Calculated properties

Tl2ZrCl4Br2 (space group No. 12) by HSE06 => lattice parameter a 13.33 Å, b 7.245 Å, c 7.622 Å, density ρ 4.510 g/cc, average nearest-neighbour interatomic distance 2.697 Å, conventional unit cell angle β 126.7 °
Sc2IrNi3 (space group No. 166) by PBEsol => lattice parameter a 4.817 Å, c 12.49 Å
FePd2Au (space group P4/mmm), Al substituting for Fe, 1 in 8 by PBEsol => lattice parameter a 2.784 Å, c 7.511 Å, ⟨d⟩ from the doped site to its 12 NNs 2.675 Å, volumetric strain based on volume per atom 0.299 %
Sr2SnO4 (space group No. 64), substitutional Ag on the Sr site, site fraction 1/8 by r2SCAN => lattice parameter a 5.716 Å, b 12.70 Å, c 5.711 Å, ⟨d⟩ from the doped site to its 8 NNs 2.770 Å, volumetric strain based on volume per atom -0.445 %
BaCaMn2O5 (space group No. 123), substitutional Y on the Ca site, site fraction 1/4 by r2SCAN (remark: not the ground state) => lattice parameter a 3.883 Å, c 7.551 Å, ⟨d⟩ from the doped site to its 8 NNs 2.392 Å, volumetric strain based on volume per atom 0.840 %
MgLa2YO (space group No. 123), substitutional N on the O site, site fraction 1/6 by r2SCAN => lattice parameter a 5.217 Å, c 4.719 Å, ⟨d⟩ from the doped site to its 6 NNs 2.500 Å, volumetric strain based on volume per atom 0.575 %
YbAgBi (space group No. 186) by r2SCAN => lattice parameter a 4.842 Å, c 7.701 Å, density ρ 10.41 g/cc, average nearest-neighbour interatomic distance 2.973 Å, minimum distance between any two atoms 2.898 Å [experimental value: a = 4.806, c = 7.776 Å (powder XRD)]
Zr6CN (space group P-31c), P substituting for N, 1 in 4 by r2SCAN => lattice parameter a 5.748 Å, c 10.77 Å, ⟨d⟩ from the doped site to its 6 NNs 2.528 Å, volumetric strain based on volume per atom 2.874 %
NbRu4CuAl4 (space group No. 38) by r2SCAN => lattice parameter a 3.100 Å, b 4.220 Å, c 21.01 Å
Sr3Au9Ag2 (space group C2/m) by PBEsol => lattice parameter a 14.28 Å, b 9.830 Å, c 4.546 Å
Ba3SnTe4 (space group No. 25) by HSE06 => lattice parameter a 4.843 Å, b 13.79 Å, c 4.997 Å, density ρ 5.182 g/cc, average nearest-neighbour interatomic distance 3.318 Å, mean bond length at the Ba site for 6-fold coordination 3.486 Å
wurtzstannite Cu2ZnSnS4 by HSE06 => lattice parameter a 7.657 Å, b 6.673 Å, c 6.335 Å
Cd2HgZn3S6 (space group No. 156), substitutional Cu on the Zn site (site 1 of 3), site fraction 1/12 by r2SCAN => lattice parameter a 3.956 Å, c 19.78 Å, ⟨d⟩ from the doped site to its 4 NNs 2.341 Å, volumetric strain based on volume per atom -0.446 %
BaFe2Si2 (space group No. 139) by r2SCAN => lattice parameter a 4.070 Å, c 11.53 Å, density ρ 5.309 g/cc, average nearest-neighbour interatomic distance 2.481 Å, minimum distance between any two atoms 2.228 Å
LiSeAsS (space group No. 8), substitutional Si on the As site, Si doping level: 12.5% by r2SCAN => lattice parameter a 5.454 Å, b 5.309 Å, c 5.693 Å, avg. dopant–NN distance 2.078 Å, volumetric strain based on volume per atom -0.083 %
Ge5Si2C9 (space group P1), Sb substituting for Ge (site 2 of 5), 1 in 15 by r2SCAN => lattice parameter a 2.837 Å, b 6.042 Å, c 11.14 Å, ⟨d⟩ from the doped site to its 3 NNs 2.156 Å, volumetric strain based on volume per atom 1.058 %